PBEsol+SOC gives orthorhombic neptunium (space group Pnma) a resistivity at 300 K with current parallel to a of 100 μΩ-cm, a b-axis resistivity at 300 K of 100 μΩ-cm and a c-axis resistivity at 300 K of 90 μΩ-cm. Experiment gives it a resistivity of 122 μΩ cm (295 K) and a resistivity of 116 μΩ cm (273 K, ideal, residual resistivity subtracted). r2SCAN gives hexagonal Ni₂SbTe₂ (space group P6₃/mmc) a resistivity at 300 K with current parallel to a of 23 μΩ-cm and a c-axis resistivity at 300 K of 87 μΩ-cm. r2SCAN predicts that TiW7 (space group P4/mmm) has a resistivity at 300 K with current parallel to a of 5.4 μΩ-cm and a c-axis resistivity at 300 K of 5.2 μΩ-cm. PBEsol+SOC predicts that NiAs-type ScTe (space group P63/mmc) has a resistivity at 300 K with current parallel to a of 55 μΩ-cm and a c-axis resistivity at 300 K of 35 μΩ-cm. r2SCAN predicts that orthorhombic TiZnGaAl (space group Pmmm) has a resistivity at 300 K with current parallel to a of 6.7 μΩ-cm, a b-axis resistivity at 300 K of 7.6 μΩ-cm and a c-axis resistivity at 300 K of 7.2 μΩ-cm. PBEsol+SOC predicts that tetragonal ThPd₂Si₂ (space group I4/mmm) has a resistivity at 300 K with current parallel to a of 25 μΩ-cm and a c-axis resistivity at 300 K of 12 μΩ-cm. r2SCAN predicts that ω-tungsten diboride has a resistivity at 300 K with current parallel to a of 15 μΩ-cm and a c-axis resistivity at 300 K of 7.7 μΩ-cm. When it is measured, the resistivity is 23.49 μΩ cm (polycrystal, 295 K, four-point probe). r2SCAN predicts that HfZnGaAl (space group Pmmm) has a resistivity at 300 K with current parallel to a of 6.6 μΩ-cm, a b-axis resistivity at 300 K of 7.5 μΩ-cm and a c-axis resistivity at 300 K of 7.1 μΩ-cm. r2SCAN predicts that tetragonal TaRu₃ (space group I4/mmm) has a resistivity at 300 K with current parallel to a of 20 μΩ-cm and a c-axis resistivity at 300 K of 26 μΩ-cm. r2SCAN gives hexagonal hafnium (space group P6₃/mmc) a resistivity at 300 K with current parallel to a of 52 μΩ-cm and a c-axis resistivity at 300 K of 53 μΩ-cm. Experiment gives Hf (hexagonal, P63/mmc) a resistivity of 32 μΩ cm (single crystal, in the basal plane, 273 K) and a resistivity of 32.7 μΩ cm (single crystal, along c, 273 K). r2SCAN predicts that hexagonal DyCuAl (space group P6̄2m) has a resistivity at 300 K with current parallel to a of 42 μΩ-cm and a c-axis resistivity at 300 K of 29 μΩ-cm. r2SCAN gives orthorhombic Ba₄PtGa₃ (space group Pmm2) a resistivity at 300 K with current parallel to a of 130 μΩ-cm, a b-axis resistivity at 300 K of 240 μΩ-cm and a c-axis resistivity at 300 K of 490 μΩ-cm. r2SCAN predicts that tetragonal Er₂Mg₂Ru (space group I4/mmm) has a resistivity at 300 K with current parallel to a of 13 μΩ-cm and a c-axis resistivity at 300 K of 9.2 μΩ-cm. r2SCAN gives orthorhombic Y₃Sc₂Cu₃ (space group Immm) a resistivity at 300 K with current parallel to a of 45 μΩ-cm, a b-axis resistivity at 300 K of 46 μΩ-cm and a c-axis resistivity at 300 K of 81 μΩ-cm. r2SCAN predicts that Nb2CTeS (space group P3m1) has a resistivity at 300 K with current parallel to a of 96 μΩ-cm and a c-axis resistivity at 300 K of 1700 μΩ-cm. r2SCAN predicts that orthorhombic CaZn₂AlSi (space group Imm2) has a resistivity at 300 K with current parallel to a of 8.7 μΩ-cm, a b-axis resistivity at 300 K of 9.7 μΩ-cm and a c-axis resistivity at 300 K of 33 μΩ-cm. PBEsol+SOC predicts that orthorhombic Y₂Au (space group Pnma) has a resistivity at 300 K with current parallel to a of 91 μΩ-cm, a b-axis resistivity at 300 K of 98 μΩ-cm and a c-axis resistivity at 300 K of 140 μΩ-cm. PBEsol+SOC gives tetragonal MoPd₂Au (space group P4/mmm) a resistivity at 300 K with current parallel to a of 8.5 μΩ-cm and a c-axis resistivity at 300 K of 13 μΩ-cm. r2SCAN predicts that orthorhombic Sr₃Al₂Sn₂ (space group Immm) has a resistivity at 300 K with current parallel to a of 49 μΩ-cm, a b-axis resistivity at 300 K of 63 μΩ-cm and a c-axis resistivity at 300 K of 490 μΩ-cm. r2SCAN gives Rh2Sb (space group Pnma) a resistivity at 300 K with current parallel to a of 90 μΩ-cm, a b-axis resistivity at 300 K of 69 μΩ-cm and a c-axis resistivity at 300 K of 57 μΩ-cm. r2SCAN gives tetragonal Mg₃Rh₄Si (space group I4/mmm) a resistivity at 300 K with current parallel to a of 4.6 μΩ-cm and a c-axis resistivity at 300 K of 4.9 μΩ-cm. r2SCAN predicts that orthorhombic Y₃Ge₅ has a resistivity at 300 K with current parallel to a of 160 μΩ-cm, a b-axis resistivity at 300 K of 68 μΩ-cm and a c-axis resistivity at 300 K of 280 μΩ-cm. r2SCAN predicts that orthorhombic Nb₃B₄ (space group Immm) has a resistivity at 300 K with current parallel to a of 8.1 μΩ-cm, a b-axis resistivity at 300 K of 11 μΩ-cm and a c-axis resistivity at 300 K of 12 μΩ-cm. In experiments on it, the resistivity is 34 μΩ cm (298 K) and the resistivity is 33.5 μΩ cm (300 K). r2SCAN predicts that tetragonal DyRh₂Si₂ (space group I4/mmm) has a resistivity at 300 K with current parallel to a of 25 μΩ-cm and a c-axis resistivity at 300 K of 12 μΩ-cm. r2SCAN predicts that MnP-type molybdenum monoarsenide has a resistivity at 300 K with current parallel to a of 47 μΩ-cm, a b-axis resistivity at 300 K of 50 μΩ-cm and a c-axis resistivity at 300 K of 86 μΩ-cm. r2SCAN gives hexagonal La₃Mg₃Pt₂Cu (space group P6̄2m) a resistivity at 300 K with current parallel to a of 64 μΩ-cm and a c-axis resistivity at 300 K of 29 μΩ-cm. r2SCAN predicts that orthorhombic Sc₃Mg₄Al (space group Immm) has a resistivity at 300 K with current parallel to a of 24 μΩ-cm, a b-axis resistivity at 300 K of 25 μΩ-cm and a c-axis resistivity at 300 K of 39 μΩ-cm. r2SCAN gives β-tantalum (space group P4̄2₁m) a resistivity at 300 K with current parallel to a of 220 μΩ-cm and a c-axis resistivity at 300 K of 170 μΩ-cm. Experiment gives Ta (Im-3m) a resistivity of 13.4 μΩ cm (293 K) and a resistivity of 12.2 μΩ cm (single crystal, 273 K, dc potential probes). r2SCAN predicts that hexagonal YRh₃B₂ (space group P6/mmm) has a resistivity at 300 K with current parallel to a of 77 μΩ-cm and a c-axis resistivity at 300 K of 14 μΩ-cm. r2SCAN predicts that hexagonal HfSn₂ (space group P6₂22) has a resistivity at 300 K with current parallel to a of 19 μΩ-cm and a c-axis resistivity at 300 K of 21 μΩ-cm. r2SCAN gives hexagonal niobium phosphide (space group P6̄m2) a resistivity at 300 K with current parallel to a of 32 μΩ-cm and a c-axis resistivity at 300 K of 14 μΩ-cm. In experiments on NbP (I41md), the resistivity is 73 μΩ cm (300 K). PBEsol+SOC predicts that orthorhombic La₃SnTe₂ (space group Immm) has a resistivity at 300 K with current parallel to a of 32 μΩ-cm, a b-axis resistivity at 300 K of 27 μΩ-cm and a c-axis resistivity at 300 K of 30 μΩ-cm.